Formula & Symmetry & System & Method & Remark & Result & experiment \\
\hline
(11$\bar{2}$0) N$_{2}$NbZr surface & P$\bar{6}$m2, hexagonal & thickness t = 4.6 Å & PET-OMat-S (machine-learned potential) & - & surface energy γ 2.09 J m⁻² & - \\
(001) N$_{3}$NbTi$_{2}$ surface & Immm, orthorhombic & thickness t = 9.2 Å & DFT (PBE) & - & avg. NN distance r$_{NN}$ 2.082 Å; z$_{max}$ − z$_{min}$ of the slab's atomic positions 7.648 Å; smallest interatomic separation 2.008 Å & - \\
(100) anatase-type O$_{2}$Sn surface & - & thickness t = 4.0 Å & r2SCAN meta-GGA & - & VBM depth below vacuum 7.66 eV & O2Sn (rutile, P42/mnm): ionisation energy 8.5 eV \\
(11$\bar{2}$0) AgBiS$_{2}$ surface & R$\bar{3}$m, rhombohedral & thickness t = 6.2 Å & DFT (PBE) & - & electron affinity (EA) 4.41 eV & - \\
AlB$_{3}$N$_{4}$ & - & 2D sheet & PET-OMat-S (machine-learned potential) & - & ΔH$_{f}$ -0.99 eV atom⁻¹ & - \\
SSeTi & R3m, rhombohedral & 2D sheet, 3L & PBE+D3(BJ) & doubtful: the smearing may have much effect on the result & calculated min. direct gap 0.545 eV & - \\
ClK & - & film with its surfaces parallel to the (110) planes, thickness ≈ 11 Å, Ag substituted for the outermost K & PBE0@PBE & - & calculated min. direct gap 4.551 eV & - \\
Al2Cu & P-3m1 & Co substituting for Cu, 1 in 9 & DFT (PBEsol) & - & substitutional energy -0.32 eV & - \\
galena (PbS) & Fm-3m & (001) surface, 8.9 Å film & PET-OMat-S (machine-learned potential) & - & surface energy γ 0.24 J m⁻² & - \\
GeTiO4 & Cmmm & V substituting for Ti, 1 in 4 & DFT (PBE) & - & substitutional energy 2.18 eV & - \\
GaInSe$_{2}$ & - & neutral V$_{\mathrm{Ga}}$ in a sheet, supercell size: 48 atoms & r²SCAN+D3(BJ)-ATM & - & highest spin magnetic moment among all atomic sites 0.097 Bohr magnetons & - \\
CaHfO2F2 & R3m & (11-20) surface, 7.4 Å film & DFT (PBEsol) & - & VBM depth below vacuum 5.70 eV & - \\
nickeline (AsNi) & P6$_{3}$/mmc, hexagonal & (11$\bar{2}$0) surface plane, thickness t = 5.4 Å & DFT (PBE) & - & WF 4.83 eV & - \\
O$_{3}$PdSe & P2$_{1}$/m, monoclinic & - & rev-vdW-DF2 & doubtful & electron effective mass m* 1.86 m₀ & - \\
(0001) hcp Cd surface & P6$_{3}$/mmc, hexagonal & thickness t = 7.9 Å & DFT-LDA & doubtful: the k-mesh, or the interpolation on it, may be too coarse & WF 4.16 eV & Cd (P63/mmc): work function 3.94 eV (photoelectric) \\
(11$\bar{2}$0) FeMnNi surface & P3m1, trigonal & thickness t = 6.1 Å & DFT-LDA & doubtful & WF 4.42 eV & - \\
O$_{3}$SnSr & Imma, orthorhombic & Bi$_{\mathrm{Sn}}$, 1/6 substitution & MACE-MPA-0 (machine-learned potential) & - & substitutional energy 2.37 eV & - \\
RuO2 & P42/mnm & (100) surface, 4.5 Å film & SevenNet-l3i5 (machine-learned potential) & - & surface energy γ 1.28 J m⁻² & - \\
spinel CdIn2O4 & Fd-3m & - & DFT (PBEsol) & - & ΔH$_{f}$ -1.50 eV atom⁻¹ & - \\
(10$\bar{1}$0) InLaPd$_{2}$ surface & P6$_{3}$/mmc, hexagonal & thickness t = 4.0 Å & r2SCAN meta-GGA & - & calculated band gap 0.00 eV & - \\
1T-NbS$_{2}$ & - & neutral V$_{\mathrm{Nb}}$, biaxially strained by +1% in the (0001) plane, cell of 27 atoms & DFT (PBE) & - & density of states within about 0.4 eV of the Fermi energy 0.388 states/eV per atom & - \\
BGaP$_{2}$ & R3m, rhombohedral & neutral Cu$_{\mathrm{i}}$, in-plane biaxial strain of +1%, (0001) orientation (pseudocubic {111}), 28-atom simulation cell & r2SCAN meta-GGA & doubtful & net magnetic moment of the simulation cell (spin only) 0.981 Bohr magnetons & - \\
cubic O$_{3}$SrTi & Pm$\bar{3}$m, cubic & neutral O$_{\mathrm{i}}$, supercell size: 40 atoms & DFT (PBE) & - & maximum displacement of a host atom from its unrelaxed position 0.311 Å & - \\
α-cristobalite O$_{2}$Si & - & Sb$_{\mathrm{Si}}$, 25% Sb doping & DFT-LDA & - & calculated largest spacing between adjacent energy levels near the Fermi level 3.409 eV; calculated energy gap between occupied and unoccupied states 0.206 eV & undoped O2Si (amorphous): band gap 9.1 eV \\